Simulation summary

Crystal, Space group, System, Theory, Remark, Result, measured
Zn4BeSeTe4, "Cm, #8", "Sb substituting for Zn (SbZn) (site 4 of 4), substituted fraction x = 1/12", GGA-PBEsol, -, a-axis length 7.207 Å; unit-cell edge length b 4.195 Å; c-axis lattice parameter 17.54 Å; mean dopant-site bond length (CN = 4) 2.993 Å; ΔV/V (per-atom volumes) 2.112 %, -
MgSiO3, R32, -, GGA-PBEsol, -, computed widest gap in the density of states around EF 4.788 eV; computed HOMO-LUMO energy gap ΔEHL 4.788 eV, "MgSiO3 (enstatite, Pbca): band gap 8.8 eV (300 K, normal-incidence specular reflectance)"
lanthanum lutetium oxide LaLuO3, "P2_1/m, #11", "(100) surface, 11.9 Å thick film", r²SCAN, -, surface formation energy 0.8 J m⁻², -
B2 AlNi, "Pm-3m, #221", "(110) surface, 18.2 Å thick film", GGA-PBE, -, DOS within ~0.2 eV of EF 0.457 states/eV per atom, -
titanium tin telluride TiSnTe4, "P3m1, #156", "In substituting for Sn (InSn), substituted fraction x = 1/4", rev-vdW-DF2, -, DOS within ~0.4 eV of EF 0.587 states/eV per atom, -
SnZrS2Se2, "P2/m, #10", "2D sheet, 2 layers thick", LDA (VWN), doubtful, DOS within ~0.2 eV of EF 0.180 states/eV per atom, -
tetragonal SiS2, "I-42d, #122", -, r²SCAN, -, a-axis length 5.544 Å; c-axis lattice parameter 8.695 Å, "a = 5.42, c = 8.718 Å (diffraction)"
orthorhombic CoTe2, "Pnnm, #58", "(001) surface, 3.9 Å thick film", GGA-PBE, -, workfunction 4.6 eV, -
Zn4Se2TeS, "I-42m, #121", -, GGA-PBEsol, -, bulk modulus B 64 GPa, -
Hg2SSe, "P3m1, #156", "(11-20) surface, 8.7 Å thick film", LDA, doubtful: it includes the strain energy of another functional's geometry, surface formation energy 0.2 J m⁻², -
calcium cobalt arsenide CaCo2As2, "I4/mmm, #139", "(100) surface, 4.0 Å thick film", GGA-PBE, -, mean nearest-neighbor separation 2.329 Å; slab thickness between the outermost nuclei 3.171 Å; minimum nearest-neighbour distance 2.215 Å, -
monteponite (CdO), -, -, SevenNet-l3i5 (machine-learned potential), -, longitudinal wave velocity of the polycrystalline aggregate 4.859 km s⁻¹; polycrystalline transverse sound velocity 2.328 km s⁻¹; θD from elastic constants 325.7 K, "Debye temperature 255 K (NaCl type, 298 K, diffraction, X-ray Debye-Waller factors)"
HfTi3O8, Amm2, -, GGA-PBEsol, -, computed widest gap in the density of states around EF 2.923 eV; computed HOMO-LUMO energy gap ΔEHL 2.923 eV, -
Li2GeO3, "Cmc2_1, #36", -, MACE-MPA-0+D3(BJ) (machine-learned potential), -, volume per atom 11 Å^3/atom, volume 10.66 Å³/atom (diffraction)
magnesium phosphide Mg3P2, "Pn-3m, #224", "(111) surface, 3.5 Å thick film", r²SCAN, -, computed Eg^dir 1.715 eV, bulk Mg3P2 (Ia-3): band gap 1.6 eV (approximate value)
magnesium zinc oxide MgZnO2, "R3m, #160", "(11-20) surface, 8.2 Å thick film", HSE06@PBE, -, computed Eg^dir 3.690 eV, "MgZnO2 (alloy, P63mc): band gap 4.5 eV (film)"
hafnium zirconium oxide HfZrO4, "P-4m2, #115", "neutral interstitial Cu atom (Cu_i), 24-atom cell, μi = μi(pure element)", PET-OMat-S (machine-learned potential), -, energy of formation 5.0 eV, -
TiSiO4, "Imm2, #44", "(110) surface, 9.7 Å thick film", LAK, -, computed Eg^dir 1.000 eV, -
magnesium mercury zinc telluride MgHgZnTe3, "P3m1, #156", "(11-20) surface, 9.0 Å thick film", HSE06@PBE, -, VBM depth below vacuum 5.8 eV, -
C, -, "N on a lattice site (NC) in a sheet, substituted fraction x = 1/32", GGA-PBEsol, "doubtful: the k-mesh, or the interpolation on it, may be too coarse", energy of substitution 0.7 eV, -
indium arsenide InAs, "P3m1, #156", "Fe substituting for In (FeIn), substituted fraction x = 1/18", GGA-PBEsol, "doubtful: the moment doesn't fit the electron count, so bands are partly filled on this k-mesh", net spin magnetisation per cell 4.5 μB; largest atomic spin magnetic moment 3.104 μB, -
WMo2Si6, C222, "(001) surface, 19.7 Å film", GGA-PBEsol, -, workfunction 4.3 eV, -
titanium nickel silicide TiNiSi4, "R-3m, #166", "(11-20) surface, 5.5 Å thick film", GGA-PBEsol, -, surface formation energy 1.7 J m⁻², -
lead selenide PbSe, -, 2D sheet, r²SCAN, -, electron affinity 2.9 eV, -
AlGa4AsPSb3, "P1, #1", -, r²SCAN, -, orientationally averaged effective hole mass (harmonic average) 0.128 m_e; excess enthalpy over a mechanical mixture of Cm Ga4AlAs2Sb3 and Cm Ga4AlP2Sb3 -0.236 meV atom⁻¹, -
L12 Al3Sc, -, "(111) surface, 14.1 Å thick film", GGA-PBEsol, -, mean nearest-neighbor separation 2.847 Å; slab thickness between the outermost nuclei 12.06 Å; minimum nearest-neighbour distance 2.827 Å, -
aluminum scandium nitride AlSc2N3, "C2/m, #12", -, GGA-PBE, -, enthalpy of formation -1.6 eV per atom, -
cristobalite-like GeSe2, "I-42d, #122", "(110) surface, 10.2 Å thick film", GGA-PBEsol, -, mean nearest-neighbor separation 2.315 Å; slab thickness between the outermost nuclei 9.912 Å; minimum nearest-neighbour distance 2.166 Å, -
sphalerite ZnTe, -, "(110) surface, 10.9 Å thick film", GGA-PBEsol, -, VBM depth below vacuum 5.2 eV, ionisation energy 5.76 eV ((110) face)
CdPSe3, "R-3, #148", "2D sheet, 1L nanosheet", LDA, -, computed Eg^dir 1.598 eV, -
orthorhombic IrSi, -, "(001) surface, 6.3 Å thick film", LDA, -, DOS within ~0.2 eV of EF 0.432 states/eV per atom, -
InGaS3, R3c, -, HSE06@PBE, -, computed bandgap 1.2 eV, InGaS3 (P61): band gap 2.73 eV (imaging spectroscopic ellipsometry)